## K₂PtF₄ (C2/m, #12)
HSE06 results
calculated E_g (direct): 4.89 eV

## BeAl₂Te₄ (I-4, #82)
HSE06+D3 results
calculated E_g (direct): 2.26 eV
mass density: 5.01 g/cm3
E_hull (compound itself excluded from the hull): -12 meV atom⁻¹

## MgO (P6₃/mmc, #194)
HSE06 results
calculated E_g (direct): 6.25 eV
lab value: MgO (Fm-3m): band gap = 7.8 eV (direct)

## Cd2SF2 (P-3m1)
HSE06 results
calculated E_g (direct): 2.24 eV

## ordered Hg₀.₅Cd₀.₂₅Zn₀.₂₅S (I-4, #82)
HSE06 results
calculated E_g (direct): 1.45 eV

## KCu₅S₃ (Aem2, #39)
r2SCAN results
calculated E_g (direct): 0.40 eV

## NaBH3 (C2/m)
PBE0 results
calculated E_g (direct): 6.69 eV
mass density: 1.26 g/cm3

## LaInS2 (R-3m)
HSE06 results
calculated E_g (direct): 2.57 eV

## Cs₂BiF₅ (P-1, #2)
HSE06 results
calculated E_g (direct): 6.56 eV

## Rb2Li3InO4 (Ibam)
HSE06 results
calculated E_g (direct): 4.26 eV

## Tl₂AgTaTe₄ (I-42m, #121)
HSE06 results
calculated E_g (direct): 1.20 eV

## Li₂BaPbS₄ (I-42m, #121)
HSE06 results
calculated E_g (direct): 2.40 eV

## YOI (P4/nmm, #129)
r²SCAN+D4 results
calculated E_g (direct): 4.26 eV

## Ba2BiInO6 (R-3)
HSE06 results
calculated E_g (direct): 1.47 eV
mass density: 7.69 g/cm3

## Th2N2ICl (P4mm)
r2SCAN results
calculated E_g (direct): 3.16 eV

## β-Ag₂CdI₄ (I-4, #82)
HSE06 results
calculated E_g (direct): 2.86 eV

## Sr2SiS4 (P21/m)
HSE06 results
calculated E_g (direct): 4.17 eV
lab value: band gap = 4.35 eV (monoclinic P21/m, powder, diffuse reflectance)

## CsGaF4 (Pmmn)
PBEsol results
calculated E_g (direct): 5.52 eV

## KClF₆ (R-3m, #166)
HSE06 results
calculated E_g (direct): 4.41 eV

## chalcopyrite CuAlSe₂
HSE06 results
calculated E_g (direct): 2.28 eV
mass density: 4.70 g/cm3
E_hull (compound itself excluded from the hull): -77 meV atom⁻¹
lab value: band gap = 2.71 eV (chalcopyrite), density = 4.7 g/cm³ (chalcopyrite)

## KSbO2 (C2/c)
r2SCAN results
calculated E_g (direct): 2.27 eV

## CuTaN₂ (P6₃/mmc, #194)
HSE06 results
calculated E_g (direct): 2.06 eV

## CsBa₂Br₅ (P2₁/c, #14)
HSE06 results
calculated E_g (direct): 5.63 eV

## BPS₄ (I-4, #82)
r²SCAN+rVV10 results
calculated E_g (direct): 2.75 eV
lab value: BPS4 (alloy, Ibam): band gap = 3.3 eV (UV-vis-NIR spectroscopy)